Simulation summary

Formula & Space group & System & experimental value & Theory & Result \\
\hline
BaTeF$_6$ & Fm-3m & - & BaTeF6 (Fdd2): volume = 16.11 Å³/atom (diffraction) & r2SCAN & volume 25.4 Å³ per atom \\
RbGaGeBr5Cl & P1 & - & - & PBEsol & mean electronic relative permittivity 3.663; long-wavelength refractive index (mean over directions) 1.914 \\
SrIrCuZn & R3m & - & - & LDA & calculated band gap 0.00 eV \\
CuHg2GaTe3S & P1 & - & - & r2SCAN & formation energy -0.30 eV per atom \\
NiIn$_2$ & Fm-3m & - & - & HSE06 & density of states within about 0.2 eV of the Fermi level 0.348 states/eV per atom; mean Fermi velocity 12.44 10⁵ m/s; shear modulus (Hill average) 38.35 GPa; Young's modulus (Hill average) 100.7 GPa; elastic constant C11 150.1 GPa; elastic constant C12 59.60 GPa \\
MgSc$_3$Cu$_2$ & P4/mmm & - & - & r2SCAN & resistivity times mean free path, ρλ (along c) 16.09 10⁻¹⁶ Ω m² \\
Li3MoO3F3 & R3 & - & - & HSE06 & calculated smallest direct gap 5.753 eV \\
B$_4$N$_2$PAs & R3m & uniaxial [11-20] strain of +0.8% & - & r2SCAN & lowest optical phonon at the zone centre (negative if imaginary) 160.6 cm⁻¹ \\
InAl$_2$B$_2$N$_5$ & Imm2 & uniaxial [001] strain of +3% & - & SOGGA11 & energy relative to the unstrained cell 8.733 meV/atom; uniaxial stress, positive in tension 10.60 GPa \\
Ag$_2$CuSn & P4/mmm & - & - & r2SCAN & formation energy 0.11 eV per atom \\
Ta$_5$Cr & C2/m & uniaxial [001] strain of -2% & - & r2SCAN & lattice constant a 10.33 Å; lattice constant b 3.222 Å; lattice constant c 6.397 Å; density 15.68 g/cm³; mean distance to the nearest neighbour 2.724 Å; shortest distance from Ta to its first shell of neighbours 2.691 Å \\
Mg$_2$La$_2$Cu$_2$Si$_3$Ge & C2 & - & - & PET-MAD-S 1.6 (machine-learned potential) & lowest optical phonon at the zone centre (negative if imaginary) 62.44 cm⁻¹ \\